First-principles data

compound  space group  case  expt.  functional  E_f [eV atom⁻¹]
intermetallic PdPt₄Cd₄  I4/mmm, No. 139  -  -  DFT-r2SCAN  -0.33
orthorhombic HgO  -  -  formation enthalpy -21.4 kcal/mol (298 K)  r²SCAN+rVV10  -0.45
Na₁₁Lu₅C₂P₂  P-3m1, No. 164  -  -  DFT-r2SCAN  -0.45
Sr₂ScO₃Cl  P4/nmm, No. 129  -  -  r²SCAN+rVV10  -3.40
Li₂B₄O₇  I4₁cd, No. 110  -  formation enthalpy -803.6 kcal/mol, or -2.681 eV/atom (polycrystal, 298 K, solution calorimetry)  DFT-PBEsol  -2.48
kyawthuite (BiSbO4)  C2/c  -  -  DFT-r2SCAN  -1.52
hafnium hydride Hf₅H₃  R-3m, No. 166  -  -  DFT-r2SCAN  -0.29
tungsten molybdenum telluride WMoTe₄  Pm, No. 6  nonmagnetic calculation  -  DFT-HSE06  -0.23
jadeite-type NaAlGe₂O₆  C2/c, No. 15  -  -  DFT-r2SCAN  -2.25
ScAlCO  P6₃mc, No. 186  -  -  DFT-r2SCAN  -1.93
silver mercury tin selenide Ag₂HgSnSe₄  I-42m, No. 121  -  -  r²SCAN+rVV10  -0.26
cesium sulfide Cs₂S  Fm-3m, No. 225  -  Cs2S (Pnma): formation enthalpy -339 kJ/mol (298 K)  r²SCAN+rVV10  -1.26
NbHSe₂  R3m, No. 160  -  -  r²SCAN+rVV10  -0.88
strontium magnesium phosphide Sr₂MgP₂  Cmc2₁, No. 36  -  -  r²SCAN+rVV10  -1.24
Cs14Zr7AsF39  P3  -  -  DFT-r2SCAN  -3.56
WO₂I₂  C2/c, No. 15  -  -  r²SCAN+rVV10  -1.35
europium telluride EuTe₂  I4/mcm, No. 140  -  -  r²SCAN+rVV10  -1.34
Na2TiWO6  R3  -  -  DFT-PBE  -2.40
potassium arsenide K₃As  P6₃/mmc, No. 194  -  formation enthalpy -190 kJ/mol (298 K, thermochemical tables)  DFT-r2SCAN  -0.46
CsRh4P3  P4/mmm  -  -  DFT-r2SCAN  -0.80
NaZnAsO4  I-4  -  -  DFT-PBEsol  -1.55
radium yttrium niobium oxide Ra₂YNbO₆  Fm-3m, No. 225  -  -  DFT-r2SCAN  -3.33
strontium tin sulfide Sr₄SnS₅  Imm2, No. 44  -  -  DFT-HSE06  -1.94
lithium tungsten oxide Li₂WO₄  I4₁/amd, No. 141  -  Li2WO4 (trigonal, R-3): formation enthalpy -1604 kJ/mol  DFT-r2SCAN  -2.42
lanthanum aluminum silicide LaAlSi₂  P-3m1, No. 164  -  -  r²SCAN+rVV10  -0.57
barium copper palladium fluoride Ba₂CuPdF₂  R3m, No. 160  -  -  DFT-r2SCAN  -2.18
V₄CuAsN₂  P-6m2, No. 187  -  -  DFT-PBE  -0.62
thorium bismuth antimonide ThBiSb  I4/mmm, No. 139  -  -  DFT-r2SCAN  -0.81
ReBe12  I4/mmm  -  -  DFT-r2SCAN  -0.12
BiBrF₂  Pmmn, No. 59  -  -  vdW-DF-cx  -1.80
ThH2Br2  P63mc  -  -  optB86b-vdW  -1.20
β-HfMo₂O₈  -  -  -  DFT-r2SCAN  -2.55